According to r2SCAN+rVV10, ordered NaBr0.5Cl2.5 (C2/m, No. 12) has a formation energy from the elements of -1.11 eV atom⁻¹.
According to DFT (r2SCAN), Ti3Mo2Zn (P-3m1, No. 164) has a formation energy from the elements of -0.14 eV atom⁻¹.
At the r2SCAN+rVV10 level, AgTaOCl4 (C2/m, No. 12) shows a formation energy from the elements of -1.65 eV atom⁻¹.
At the DFT (r2SCAN) level, Li2InSi (F-43m, No. 216) shows a formation energy from the elements of -0.04 eV atom⁻¹.
At the r2SCAN+rVV10 level, MgAlAsTe (P3m1, No. 156) shows a formation energy from the elements of -0.63 eV atom⁻¹.
According to DFT (r2SCAN), Sr6N2Te3 (I4/mmm, No. 139) has a formation energy from the elements of -1.43 eV atom⁻¹.
According to DFT (r2SCAN), SrPdTl2 (Cmcm, No. 63) has a formation energy from the elements of -0.49 eV atom⁻¹.
At the optB86b-vdW level, SnSiP (P-3m1) shows a formation energy from the elements of -0.04 eV atom⁻¹.
At the r2SCAN+rVV10 level, K3NaAu2As2 (C2/m) shows a formation energy from the elements of -0.56 eV atom⁻¹.
According to r2SCAN+rVV10, Ca3Sn2Ge3 (Cmcm, No. 63) has a formation energy from the elements of -0.53 eV atom⁻¹.
According to DFT (r2SCAN), ordered Na0.5Li0.5BaF3 (Fm-3m, No. 225) has a formation energy from the elements of -3.70 eV atom⁻¹.
At the r2SCAN+rVV10 level, PdPt2S6 (P-3m1, No. 164) shows a formation energy from the elements of -0.37 eV atom⁻¹.
According to r2SCAN+rVV10, Nb4AsPTe4 (P-3m1, No. 164) has a formation energy from the elements of -0.63 eV atom⁻¹.
According to DFT (r2SCAN), GaB2P3O12 (I-4, No. 82) has a formation energy from the elements of -2.41 eV atom⁻¹.
At the DFT (r2SCAN) level, NiOsBe2 (Fm-3m, No. 225) shows a formation energy from the elements of -0.22 eV atom⁻¹.
According to r2SCAN+rVV10, Li2CdI4 (I-42m, No. 121) has a formation energy from the elements of -1.07 eV atom⁻¹.
According to r2SCAN+rVV10, YH2Br (R-3m, No. 166) has a formation energy from the elements of -1.26 eV atom⁻¹.
Experimentally, KN3 (I4/mcm) has a formation enthalpy of -1.4 kJ/mol (298 K). At the DFT (r2SCAN) level, tetragonal KN3 (I4/mcm, No. 140) shows a formation energy from the elements of -0.19 eV atom⁻¹.
According to DFT (r2SCAN), WRhPt (Pnma, No. 62) has a formation energy from the elements of -0.32 eV atom⁻¹.
According to DFT-PBE, tetragonal MnCuAs (P4/nmm) has a formation energy from the elements of -0.05 eV atom⁻¹.
According to DFT (r2SCAN), CsGaH4 (P42/nmc, No. 137) has a formation energy from the elements of -0.28 eV atom⁻¹.
At the DFT (r2SCAN) level, BaZrTeO6 (P312, No. 149) shows a formation energy from the elements of -2.53 eV atom⁻¹.
At the rev-vdW-DF2 level, InGe2Cl6F (P-6m2, No. 187) shows a formation energy from the elements of -1.13 eV atom⁻¹.
At the DFT (r2SCAN) level, MgZn3O4 (Pm-3m) shows a formation energy from the elements of -1.90 eV atom⁻¹.
At the r2SCAN+rVV10 level, CsCu2I3 (Cmcm, No. 63) shows a formation energy from the elements of -0.73 eV atom⁻¹.
At the r2SCAN+rVV10 level, La2P (R-3m) shows a formation energy from the elements of -1.13 eV atom⁻¹.
At the DFT (r2SCAN) level, NaBiCr2O8 (I-4m2, No. 119) shows a formation energy from the elements of -1.82 eV atom⁻¹.
In the lab, Zn3P2 (P42/nmc) shows a formation enthalpy of -160 kJ/mol (298 K, thermochemical tables). According to DFT (r2SCAN), α-Zn3P2 (P42/nmc, No. 137) has a formation energy from the elements of -0.28 eV atom⁻¹.
At the vdW-DF-cx level, ordered Hg0.5Zn0.5I2 (P21/m, No. 11) shows a formation energy from the elements of -0.39 eV atom⁻¹.
At the DFT (r2SCAN) level, Ca3Ga2Si3O12 garnet shows a formation energy from the elements of -3.00 eV atom⁻¹.
At the DFT (r2SCAN) level, LiNb2O4 (Pmma, No. 51) shows a formation energy from the elements of -2.58 eV atom⁻¹.
According to DFT (r2SCAN), YRh5 (P6/mmm, No. 191) has a formation energy from the elements of -0.32 eV atom⁻¹.